| Crystal | Space group | Case | Functional | Remark | Result | expt. |
|---|---|---|---|---|---|---|
| AuCoO2 | P6_3/mmc | - | BLYP+U | - | calculated band gap 0.55 eV | - |
| Cu3SbS4 | P-43m | +2.4% [111] uniaxial strain, lateral dimensions fixed | PET-OMat-S (machine-learned potential) | - | lowest optical phonon at the zone centre (negative if imaginary) 70.73 cm⁻¹ | - |
| GeS2 | P21/c | - | SevenNet-l3i5+D3(BJ) (machine-learned potential) | - | volume 23.2 Å³ per atom | GeS2 (I-42d): volume = 22.88 Å³/atom (diffraction) |
| ZnSc2GeO6 | P-3m1 | - | r²SCAN+D3(BJ)-ATM | - | formation energy -2.41 eV per atom | - |
| NaLiZnSnSe4 | Pc | - | r²SCAN | - | calculated smallest direct gap 1.963 eV | - |
| α-tin monosulfide | Pnma | -1.2% (010) biaxial strain | optB88-vdW | - | calculated band gap 1.03 eV | unstrained SnS (orthorhombic, Pnma): band gap = 1.07 eV (ceramic) |
| ZrPdNiSi2 | I-4m2 | - | HSE06 | without LO-TO splitting | highest zone-center phonon frequency 514 cm⁻¹ | - |
| La2Zn2Al4SiGe | Amm2 | - | PET-OMAD-S (machine-learned potential) | - | shear modulus (Hill average) 28.34 GPa; Young's modulus (Hill average) 75.61 GPa; highest zone-centre vibration of the computed cell 329.7 cm⁻¹; energy of mixing from LaZnAl2Si and LaZnAl2Ge in the I4mm structure 0.084 meV/atom; Poisson's ratio (Hill average) 0.334; longitudinal speed of sound in a polycrystal 4.596 km/s | - |
| NbTi3C2N2 | I4/mmm | with the lattice vectors of HfTi3C2N2 | HSE06 | - | calculated band gap 0.00 eV | - |
| MgHgZnCdTe4 | Cm | - | PET-OMat-S (machine-learned potential) | - | formation energy -0.48 eV per atom | - |
| ZnHOF | Pmn2_1 | - | r²SCAN+D3(BJ)-ATM | - | static dielectric constant 8.9 | - |
| ZrPtGe | F-43m | at a pressure of 6 GPa | HSE06 | - | calculated band gap 1.68 eV | - |
| CsO4Br | F-43m | - | PBEsol | - | bulk modulus 12 GPa | - |
| InB3N4 | P-4m2 | - | HSE06 | - | calculated band gap 2.95 eV | - |
| SmSb2O4Br | P4/mmm | - | r²SCAN | - | largest spin moment on one atom 4.959 μB | - |
| cadmium silicon phosphide | I-42d | +3.6% uniaxial strain parallel to [110] | LDA | - | calculated smallest direct gap 0.944 eV | unstrained CdSiP2 (chalcopyrite, I-42d): smallest direct gap = 2.75 eV (300 K, electroreflectance) |